Simulation summary

When a neutral vacant silicon site (VSi) (site 3 of 4) in orthorhombic TiTaSi4 in Amm2, No. 38 (30-atom supercell) is calculated with DFT-r2SCAN, the average nearest-neighbor outward relaxation at the defect site is -0.023 Å and the maximum host-atom displacement is 0.134 Å.

We ran DFT-PBEsol on orthorhombic ordered Hf0.25Ti0.75Si2 in C222, No. 21 and found that its a-axis length is 8.289 Å, its cell length b is 8.617 Å and its lattice parameter c is 4.829 Å.

We ran DFT-PBEsol on a nitrogen-for-carbon substitution (NC) in cubic Ge7C in P-43m, No. 215 (1 out of 4) and found that its a-axis length is 5.422 Å, its average bond length at the dopant site (4 nearest neighbors) is 2.129 Å and its change in average atomic volume is 0.397 %.

We ran rev-vdW-DF2 on the orthorhombic TiGaSb (100) surface in Fdd2, No. 43 (4.0 Å thick layer) and found that its mean density of states in a window of roughly ±0.2 eV centred on EF is 0.608 states/eV per atom.

When tetragonal RuCo3Al4 in P4/mmm, No. 123 is calculated with SevenNet-0 (machine-learned potential), the ΔHf is -0.7 eV atom⁻¹.

When rhombohedral PbSnSeTe in R3m, No. 160 is calculated with DFT-PBE, the a-axis length is 4.454 Å, the lattice parameter c is 21.92 Å, the ρ is 7.043 g/cc, the avg. NN distance rNN is 3.090 Å and the shortest interatomic distance is 3.056 Å.

When the face-centered cubic gold (111) surface (21.2 Å thick layer) is calculated with DFT-PBEsol, the WF is 5.3 eV. As measured, the (111) surface of Au (Fm-3m) has a work function of 5.3 eV (single crystal, (111) face).

We ran rev-vdW-DF2 on the WC-type niobium nitride (11-20) surface (8.8 Å thick layer) and found that its mean density of states in a window of roughly ±0.2 eV centred on EF is 0.549 states/eV per atom.

When neutral oxygen in an interstitial position (O_i) in trigonal BAl3P2As2 in P3m1, No. 156 (pure-element reservoirs, 32-atom supercell) is calculated with DFT-r2SCAN, the formation energy E_f is -2.7 eV.

We ran DFT-PBE on a phosphorus-for-selenium substitution (PSe) (site 2 of 6) in trigonal ordered Mg0.5Zn0.5Se in P3m1, No. 156 (1 out of 18) (remark: doubtful: the moment doesn't fit the electron count, so bands are partly filled on this k-mesh) and found that its cell spin magnetic moment is 0.825 μB and its largest single-site spin moment (m_max) is 0.232 μB.

When the (11-20) surface of SiC in R-3m (7.7 Å film) is calculated with DFT (LDA) (remark: doubtful: it includes the strain energy of another functional's geometry), the surface energy per unit area is 2.7 J/m^2. In the lab, SiC (hexagonal, P63mc) shows a mean surface energy of 3 J/m².

When rhombohedral Si2CGe in R3m, No. 160 is calculated with DFT-PBEsol, the mean density of states in a window of roughly ±0.4 eV centred on EF is 0.200 states/eV per atom.

We ran DFT-PBE on SrCaBrCl3 in R3m and found that its hole effective mass mh* harmonically averaged over directions is 1.143 m_0.

We ran DFT-PBEsol on a neutral vacant oxygen site (VO) (next to 1 Ga and 3 In) in hexagonal ordered InGa0.5Al0.5O3 in P-6m2, No. 187 (pure-element reservoirs, 30-atom supercell) and found that its formation energy E_f is 4.5 eV.

We ran optB88-vdW on the (10-10) surface of Ga3AlIn2N6 in P31m (14.8 Å film) and found that its ionization potential (IP) is 5.6 eV.

When a germanium-for-aluminum substitution (GeAl) (site 2 of 4) in tetragonal Ru5Cu2Al7 in P4/mmm, No. 123 (x_Ge = 14.3%) is calculated with SCAN, the mean density of states in a window of roughly ±0.4 eV centred on EF is 0.381 states/eV per atom.

When gamma-silicon nitride in Fd-3m, No. 227 is calculated with revPBE (remark: doubtful: it includes the strain energy of another functional's geometry), the ΔHf is -0.8 eV atom⁻¹. As measured, Si3N4 (Fd-3m) has a formation enthalpy of -776 kJ/mol (powder, oxide melt drop solution calorimetry).

When Zr substituting for Ti in TiMo in Pm-3m (1 in 16) is calculated with TPSS, the mean density of states in a window of roughly ±0.4 eV centred on EF is 1.506 states/eV per atom.

When TaNb2 in Fmmm is calculated with DFT-PBE, the min. optical phonon freq. at Γ (imag. as negative) is 94.20 cm⁻¹.

We ran DFT-r2SCAN on neutral silicon on the magnesium site (SiMg) in antifluorite magnesium silicide (supercell size: 24 atoms, chemical potential limit: Mg-rich) and found that its formation energy E_f is 2.5 eV.

We ran r2SCAN+D3(BJ) on a sheet of CNH6F in R3m (2 layers) (remark: doubtful) and found that its ionization potential (IP) is 8.2 eV.

When a neutral vacant silicon site (VSi) (site 2 of 2) in orthorhombic ordered Ge0.25Si0.75O2 in Cmmm, No. 65 (24-atom supercell) is calculated with AM05 (remark: doubtful: the moment doesn't fit the electron count, so bands are partly filled on this k-mesh), the cell spin magnetic moment is 2.936 μB and the largest single-site spin moment (m_max) is 0.474 μB.

When the trigonal EuCd2As2 (0001) surface in P-3m1, No. 164 (14.2 Å thick layer) is calculated with DFT-r2SCAN (remark: doubtful: it includes the strain energy of another functional's geometry), the surface energy per unit area is 0.5 J/m^2.

When a sheet of BN in P-6m2 (2 layers) is calculated with SCAN (remark: doubtful), the conduction band minimum below the vacuum level is 1.1 eV. Experimentally, BN (cubic, F-43m) has an electron affinity of -0.3 eV.

When the hexagonal manganese bismuth (10-10) surface in P63/mmc, No. 194 (7.3 Å thick layer) is calculated with DFT-PBEsol, the magnetic moment is 1.8 μB per atom.

When the cubic rhodium (111) surface in Fm-3m, No. 225 (8.8 Å thick layer) is calculated with rev-vdW-DF2, the surface energy per unit area is 2.5 J/m^2.

When neutral zinc on the cadmium site (ZnCd) in trigonal ordered Mg0.25Cd0.25Zn0.5O in P3m1, No. 156 (32-atom supercell) is calculated with DFT (LDA), the average nearest-neighbor outward relaxation at the defect site is -0.174 Å and the maximum host-atom displacement is 0.234 Å.

We ran DFT-HSE06 on a (0001) slab of low quartz (silica) (9.1 Å thick layer) and found that its conduction band minimum below the vacuum level is 4.2 eV. Experiment gives SiO2 (amorphous) an electron affinity of 0.9 eV (298 K).

We ran DFT-PBEsol on the delta-titanium hydride (110) surface (9.3 Å thick layer) and found that its surface energy per unit area is 1.9 J/m^2.

We ran PET-OMat-S (machine-learned potential) on rhombohedral ordered In0.5Ga0.5P0.25Sb0.75 in R3m, No. 160 and found that its bulk modulus B0 is 44 GPa.

We ran PBE+D3(BJ) on In3GaSe3S in P3m1 and found that its a-axis length is 3.920 Å and its lattice parameter c is 16.42 Å.

We ran DFT-PBEsol on a neutral vacant lanthanum site (VLa) in cubic lanthanum hexaboride in Pm-3m, No. 221 (supercell size: 28 atoms, chemical potential limit: B-rich) and found that its formation energy E_f is 0.8 eV.